First-principles data

At the PBEsol level, the (100) surface of Re2SiGe in P21 (9.7 Å film) shows a workfunction of 4.56 eV. According to PBE, a (110) film of tungsten silicide (thickness ~11 Å, Nb replacing the outermost W atoms) has a workfunction of 3.81 eV. According to PBE, a (111) film of Zr₃Al (thickness ~8 Å, Cd replacing the outermost Al atoms) has a workfunction of 4.03 eV. According to PBE+rVV10L, a sheet of Fe2PBr in P4mm (3 layers) (remark: doubtful) has a workfunction of 5.44 eV. At the LDA level, the (001) surface of AgCu2Sn in Cmcm (4.4 Å film) shows a workfunction of 4.77 eV. According to PBEsol, the (111) surface of AuBi2 in Fm-3m (4.1 Å film) has a workfunction of 4.11 eV. At the PBE level, the (001) surface of WGeSi in Cmcm (9.3 Å film) shows a workfunction of 4.40 eV. According to rev-vdW-DF2, a (112̄0)-oriented surface of Nb₂CP MAX phase (8.2 Å slab) has a workfunction of 4.41 eV. According to PBEsol, the (11-20) surface of PtCoO2 in R-3m (8.4 Å film) has a workfunction of 4.61 eV. At the PBE level, a (010)-oriented surface of ordered W₀.₅Mo₀.₅ in Cmmm, no. 65 (6.7 Å slab) shows a workfunction of 4.77 eV. At the PBE level, the (0001) surface of hcp Co in P63/mmc (18.1 Å film) shows a workfunction of 4.96 eV. When it is measured, the work function is 5.1 eV (hcp, (0001) face, 300 K, photoemission). According to PBE, a (110)-oriented surface of rocksalt titanium(III) nitride in Fm3̄m, no. 225 (7.4 Å slab) has a workfunction of 3.05 eV. In the lab, TiN (Fm-3m) shows a work function of 3.74 eV. According to PBE+rVV10L, a (112̄0)-oriented surface of WC-type molybdenum mononitride in P6̄m2, no. 187 (8.6 Å slab) has a workfunction of 4.43 eV. Experimentally, MoN (phase not stated) has a work function of 5.33 eV (capacitor top electrode material). According to PBE, a (10-10) film of titanium (thickness ~11 Å, Nb replacing the outermost Ti atoms) has a workfunction of 3.84 eV. According to PBE, a (112̄0)-oriented surface of niobium hemicarbide in P3̄m1, no. 164 (12.5 Å slab) has a workfunction of 3.39 eV. At the RPBE level, a (112̄0)-oriented surface of ordered AlP₀.₅As₀.₅ in R3̄m, no. 166 (12.7 Å slab) shows a workfunction of 4.48 eV. At the PBE+D3(BJ) level, a sheet of TaMoSe4 in Cm (2 layers) shows a workfunction of 5.43 eV. At the PBEsol level, the (001) surface of epsilon-FeSi in P213 (6.6 Å film) (remark: doubtful) shows a workfunction of 4.69 eV. According to PBE, a (100)-oriented surface of NiPb₃P₄ in I4̄2m, no. 121 (5.9 Å slab) has a workfunction of 4.20 eV. At the LDA level, a (100)-oriented surface of Ru₂IrCo in I4/mmm, no. 139 (5.6 Å slab) shows a workfunction of 5.10 eV. According to LDA, a (101̄0)-oriented surface of PtAu in R3̄m, no. 166 (6.5 Å slab) has a workfunction of 5.92 eV. At the PBEsol level, a (001)-oriented surface of γ-nickel (3.5 Å slab) shows a workfunction of 5.13 eV. As measured, the (001) surface of Ni (Fm-3m) has a work function of 5.22 eV ((001) face). At the rev-vdW-DF2 level, a sheet of GeBi2Te4 in R3m (2 layers) (remark: doubtful) shows a workfunction of 4.46 eV. At the LDA level, a sheet of VSnS₄ in P2/m, no. 10 (1 ML) shows a workfunction of 6.06 eV.